crystal; space group; case; method; remark; ionization energy [eV]; lab value
ScYN₂; P4/mmm; (110) facet, 7.0 Å film; vdW-DF-C09; -; 3.01; -
CuPt-type In₀.₅Ga₀.₅P; -; (11-20) facet, 4.0 Å film; HSE06@PBE; -; 5.96; -
ordered Ge₀.₅Si₀.₅O₂; Cmmm; (010) facet, 15.3 Å film; DFT (PBE); -; 7.83; -
CaCuAlSb₂; P3m1; (11-20) facet, 4.4 Å film; DFT (PBE); -; 4.46; -
hexagonal-diamond germanium; P6₃/mmc; (10-11) facet, 10.7 Å film, hydrogen-capped; PW91; -; 4.49; -
4H-zinc sulphide; P6₃mc; (11-20) facet, 9.5 Å film; DFT (PBEsol); -; 6.12; ZnS (phase not stated): ionisation energy 7.5 eV (photothreshold)
ilmenite-type magnesium metagermanate; R-3; (0001) facet, 9.2 Å film; r2SCAN meta-GGA; -; 6.15; -
gallium niobate (GaNbO₄); Cmmm; (010) facet, 13.4 Å film; DFT (PBE); -; 7.33; -
HfSSe; P3m1; sheet, 3 layers; r2SCAN meta-GGA; doubtful; 6.05; -
zinc-blende gallium antimonide; -; (110) facet, 6.5 Å film; HSE06 hybrid DFT; -; 4.88; ionisation energy 4.79 eV (single crystal, (110) face, 1x1 surface)
HgZnSeTe; P3m1; (11-20) surface, 8.5 Å film; HSE06 hybrid DFT; -; 5.73; -
rhombohedral Bi2Se3; R-3m; sheet, 1 layer; PBEsol+D3; -; 5.95; -
ordered Ga₀.₅Al₀.₅N; Pmn2₁; (100) facet, 6.3 Å film; HSE06@PBE; -; 6.75; -
BAlN₂; -; (11-20) film, about 9 Å thick (on the ordered crystal's own axes), with In for the outermost Al; DFT (PBEsol); -; 4.25; -
bismuth(III) sulfide (Bi₂S₃); -; Sb_{S} defect (3-fold site) in a sheet, 1 in 18; HSE06@PBE; doubtful; 5.86; -
SnSSe; -; sheet, under +2.4% of biaxial strain in its plane; HSE06 hybrid DFT; doubtful; 6.81; -
PdPtTe₄O₁₀; P-1; sheet, 2 layers; DFT-LDA; -; 4.52; -
anatase hafnia; I4₁/amd; (001) facet, 7.8 Å film; HSE06@PBE; -; 7.14; -
ordered AlP₀.₆As₀.₄; Imm2; (100) facet, 7.9 Å film; DFT (PBE); -; 5.60; -
3R-tungsten disulphide; -; sheet, 4 layers; optB88-vdW; doubtful; 5.13; WS2 (R3m): ionisation energy 5.74 eV (film, 1 layer)
Pb₃S₂Se; I4/mmm; (110) facet, 12.0 Å film; DFT (PBEsol); -; 4.39; -
TiGe; P63/mmc; (0001) surface, 10.1 Å film; r2SCAN meta-GGA; -; 4.76; -
lithium bromide (LiBr); -; (001) film, about 14 Å thick; DFT (PBE); -; 6.50; -
Mg₂SnS₃; Immm; (010) facet, 5.5 Å film; optB86b-vdW; -; 4.99; -
scandium(III) selenide (Sc₂Se₃); Pnma; (010) facet, 7.6 Å film; DFT (PBE); -; 6.15; -
In₅GaTe₆; -; sheet; rSCAN; -; 5.63; -
GST-225 (Ge₂Sb₂Te₅); Cm; (010) facet, 6.0 Å film; AM05; -; 4.44; -
InSbSTe₂; R3m; sheet, 3 layers; HSE06@PBE; doubtful; 5.59; -
ordered LiAgCl₁.₅Br₀.₅; R3m; (11-20) facet, 7.6 Å film; DFT (PBEsol); -; 6.09; -
PbSnTe₂; C2/m; (010) facet, 9.2 Å film; r2SCAN+rVV10; -; 4.68; -
GaAl2N3; -; (010) film, about 14 Å thick ({110} on the underlying cubic axes); DFT (PBEsol); -; 5.64; -
rock-salt potassium chloride; -; (001) facet, 6.2 Å film; PBE0@PBE; -; 7.67; KCl (Fm-3m): ionisation energy 8.6 eV (slow-electron absorption)